First-principles data

1. trigonal CsLiAg2Te2 (P-3m1, no. 164): DFT (PBEsol) cell volume per atom 28.0 Å^3/atom
2. trigonal GaBP2 (P3m1, no. 156): PET-OMAD-S (machine-learned potential) cell volume per atom 15.5 Å^3/atom
3. cubic HgInI (F-43m, no. 216): hybrid DFT (HSE06) cell volume per atom 42.2 Å^3/atom
4. cubic Li2ZnSi (F-43m, no. 216): PET-OMAD-S (machine-learned potential) cell volume per atom 13.3 Å^3/atom; vs lab value: Li2ZnSi (P-3m1): volume 16.06 Å³/atom (diffraction)